{"compound": "WTiO4", "space_group": "Cmmm", "method": "PBE", "lattice parameter along the a axis [Å]": 6.685, "unit-cell parameter b [Å]": 6.925, "c-axis lattice parameter [Å]": 2.875, "density ρ [g/cm^3]": 7.378, "nearest-neighbor distance averaged over all atoms [Å]": 1.992, "d_min(Ti–first shell) [Å]": 1.985}
{"compound": "TiTaSi4", "space_group": "C2/m, No. 12", "system": "under biaxial strain of +0.5% in the (001) plane", "method": "PBEsol", "lattice parameter along the a axis [Å]": 13.65, "unit-cell parameter b [Å]": 3.543, "c-axis lattice parameter [Å]": 7.138, "density ρ [g/cm^3]": 6.563, "nearest-neighbor distance averaged over all atoms [Å]": 2.494, "d_min(Ti–first shell) [Å]": 2.572}
{"compound": "ordered PbZr0.5Ti0.5O3", "space_group": "R3m, No. 160", "system": "under biaxial strain of -0.5% in the (0001) plane", "method": "r2SCAN", "lattice parameter along the a axis [Å]": 5.706, "c-axis lattice parameter [Å]": 14.30, "density ρ [g/cm^3]": 8.026, "nearest-neighbor distance averaged over all atoms [Å]": 2.051, "d_min(Ti–first shell) [Å]": 1.887, "longest Ti bond length in the first coordination shell [Å]": 2.078}
{"compound": "La2CoVS6", "space_group": "P4/mmm, No. 123", "method": "PBEsol", "lattice parameter along the a axis [Å]": 6.342, "c-axis lattice parameter [Å]": 4.579, "density ρ [g/cm^3]": 5.229, "nearest-neighbor distance averaged over all atoms [Å]": 2.414}
{"compound": "SrHfO3", "space_group": "Cmcm, No. 63", "lab value": "SrHfO3 (orthorhombic perovskite, Pnma): density = 7.6 g/cm³", "method": "PBE", "lattice parameter along the a axis [Å]": 8.194, "unit-cell parameter b [Å]": 8.278, "c-axis lattice parameter [Å]": 8.248, "density ρ [g/cm^3]": 7.458, "nearest-neighbor distance averaged over all atoms [Å]": 2.198}
{"compound": "PbBrI", "space_group": "P3m1, No. 156", "method": "rev-vdW-DF2", "lattice parameter along the a axis [Å]": 4.494, "c-axis lattice parameter [Å]": 6.640, "density ρ [g/cm^3]": 5.919, "nearest-neighbor distance averaged over all atoms [Å]": 3.127, "d_min(Pb–first shell) [Å]": 3.071, "longest Pb bond length in the first coordination shell [Å]": 3.238}
{"compound": "SrMn2BiO6", "space_group": "I4mm, No. 107", "system": "ferromagnetic", "method": "PBEsol", "lattice parameter along the a axis [Å]": 5.426, "c-axis lattice parameter [Å]": 7.760, "density ρ [g/cm^3]": 7.306, "nearest-neighbor distance averaged over all atoms [Å]": 2.020}
{"compound": "ordered In0.5Ga0.5P", "space_group": "P3m1, No. 156", "method": "PBE", "lattice parameter along the a axis [Å]": 4.042, "c-axis lattice parameter [Å]": 6.677, "density ρ [g/cm^3]": 4.334, "nearest-neighbor distance averaged over all atoms [Å]": 2.437, "d_min(P–first shell) [Å]": 2.387, "longest P bond length in the first coordination shell [Å]": 2.580}
{"compound": "ordered MoS0.25Se0.25Te1.5", "space_group": "Pm, No. 6", "system": "uniaxial strain ε = -1.5% along [010]", "method": "rev-vdW-DF2", "lattice parameter along the a axis [Å]": 5.997, "unit-cell parameter b [Å]": 3.405, "c-axis lattice parameter [Å]": 13.91, "density ρ [g/cm^3]": 7.370, "nearest-neighbor distance averaged over all atoms [Å]": 2.603, "d_min(S–first shell) [Å]": 2.419}
{"compound": "LiInO2", "space_group": "I41/amd", "lab value": "a = 4.316, c = 9.347 Å (tetragonal, α-LiFeO2 type, X-ray diffraction)", "method": "PBEsol", "lattice parameter along the a axis [Å]": 4.334, "c-axis lattice parameter [Å]": 9.285, "density ρ [g/cm^3]": 5.856, "nearest-neighbor distance averaged over all atoms [Å]": 2.172, "d_min(O–first shell) [Å]": 2.172, "longest O bond length in the first coordination shell [Å]": 2.177}
{"compound": "hexagonal Y2O3", "space_group": "P-3m1, No. 164", "lab value": "Y2O3 (Ia-3): density = 5.033 g/cm³ (theoretical (fully dense) density)", "method": "PBEsol", "lattice parameter along the a axis [Å]": 3.637, "c-axis lattice parameter [Å]": 5.783, "density ρ [g/cm^3]": 5.660, "nearest-neighbor distance averaged over all atoms [Å]": 2.257, "shortest distance between yttrium and a neighbouring atom [Å]": 2.185}
{"compound": "MnB2", "space_group": "P6/mmm, No. 191", "system": "under biaxial strain of -3% in the (0001) plane", "lab value": "unstrained MnB2 (P6/mmm): a = 3.006, c = 3.037 Å (powder X-ray diffraction); unstrained MnB2 (hexagonal, P6/mmm): density = 5.3 g/cm³ (298 K)", "method": "PBEsol", "lattice parameter along the a axis [Å]": 2.898, "c-axis lattice parameter [Å]": 2.961, "density ρ [g/cm^3]": 5.903, "nearest-neighbor distance averaged over all atoms [Å]": 1.860, "d_min(Mn–first shell) [Å]": 2.234, "longest Mn bond length in the first coordination shell [Å]": 2.234}
{"compound": "W4VN5", "space_group": "I4/m", "system": "at 3 GPa", "method": "PBEsol", "lattice parameter along the a axis [Å]": 6.828, "c-axis lattice parameter [Å]": 4.218, "density ρ [g/cm^3]": 14.46, "nearest-neighbor distance averaged over all atoms [Å]": 2.095}
{"compound": "Ti2RuCu", "space_group": "P4mm, No. 99", "method": "PBEsol", "lattice parameter along the a axis [Å]": 3.137, "c-axis lattice parameter [Å]": 5.717, "density ρ [g/cm^3]": 7.686, "nearest-neighbor distance averaged over all atoms [Å]": 2.562}
{"compound": "SnGe3", "space_group": "P-3m1", "method": "PBEsol", "lattice parameter along the a axis [Å]": 4.162, "c-axis lattice parameter [Å]": 13.69, "density ρ [g/cm^3]": 5.443, "nearest-neighbor distance averaged over all atoms [Å]": 2.500, "d_min(Ge–first shell) [Å]": 2.459, "longest Ge bond length in the first coordination shell [Å]": 2.593}
{"compound": "Hf2TaS5Se", "space_group": "Cm", "system": "+3% biaxial strain in the (001) plane", "method": "PBE+D3(BJ)", "lattice parameter along the a axis [Å]": 13.61, "unit-cell parameter b [Å]": 3.615, "c-axis lattice parameter [Å]": 8.358, "density ρ [g/cm^3]": 6.558, "nearest-neighbor distance averaged over all atoms [Å]": 2.513, "d_min(Ta–first shell) [Å]": 2.458}
{"compound": "Na4Mn3FeO8", "space_group": "P2/m, No. 10", "method": "PBE+U", "lattice parameter along the a axis [Å]": 5.623, "unit-cell parameter b [Å]": 5.887, "c-axis lattice parameter [Å]": 5.826, "conventional-cell β [degrees]": 111.9}
{"compound": "CsCu2I3", "space_group": "Cmcm", "lab value": "a = 10.548, b = 13.172, c = 6.097 Å (diffraction, on the paper's own axes), density = 5.01 g/cm³ (single crystal)", "method": "PBE", "lattice parameter along the a axis [Å]": 10.19, "unit-cell parameter b [Å]": 13.74, "c-axis lattice parameter [Å]": 6.423, "density ρ [g/cm^3]": 4.731, "nearest-neighbor distance averaged over all atoms [Å]": 2.881}
{"compound": "Cu2SnS3", "space_group": "Cc", "lab value": "a = 6.653, b = 11.537, c = 6.665 Å (single crystal, single-crystal X-ray diffraction, on the paper's own axes), density = 4.708 g/cm³ (monoclinic, single crystal, X-ray density)", "method": "r2SCAN", "lattice parameter along the a axis [Å]": 6.641, "unit-cell parameter b [Å]": 11.50, "c-axis lattice parameter [Å]": 6.663, "density ρ [g/cm^3]": 4.740, "nearest-neighbor distance averaged over all atoms [Å]": 2.313, "conventional-cell β [degrees]": 109.7}
{"compound": "chalcopyrite AgInSe2", "lab value": "a = 6.095, c = 11.69 Å (chalcopyrite, 298 K), density = 5.81 g/cm³ (chalcopyrite, X-ray)", "method": "PBEsol", "lattice parameter along the a axis [Å]": 6.062, "c-axis lattice parameter [Å]": 11.88, "density ρ [g/cm^3]": 5.791, "nearest-neighbor distance averaged over all atoms [Å]": 2.607, "d_min(Ag–first shell) [Å]": 2.606, "longest Ag bond length in the first coordination shell [Å]": 2.606}
{"compound": "GaAl5N6", "space_group": "P3m1", "method": "PBEsol", "lattice parameter along the a axis [Å]": 3.110, "c-axis lattice parameter [Å]": 15.23, "density ρ [g/cm^3]": 3.757, "nearest-neighbor distance averaged over all atoms [Å]": 1.897}
{"compound": "Hf4AuAgAl6", "space_group": "C2/m, No. 12", "method": "PBEsol", "lattice parameter along the a axis [Å]": 9.001, "unit-cell parameter b [Å]": 5.287, "c-axis lattice parameter [Å]": 9.155, "density ρ [g/cm^3]": 9.570, "nearest-neighbor distance averaged over all atoms [Å]": 2.761, "conventional-cell β [degrees]": 109.9}
{"compound": "FePd", "space_group": "R-3m, No. 166", "method": "PBE", "lattice parameter along the a axis [Å]": 2.716, "c-axis lattice parameter [Å]": 13.06, "density ρ [g/cm^3]": 9.691, "nearest-neighbor distance averaged over all atoms [Å]": 2.682}
{"compound": "PtFe4O5", "space_group": "P2/m, No. 10", "method": "PBE+U", "lattice parameter along the a axis [Å]": 4.368, "unit-cell parameter b [Å]": 5.389, "c-axis lattice parameter [Å]": 11.11, "conventional-cell β [degrees]": 101.0}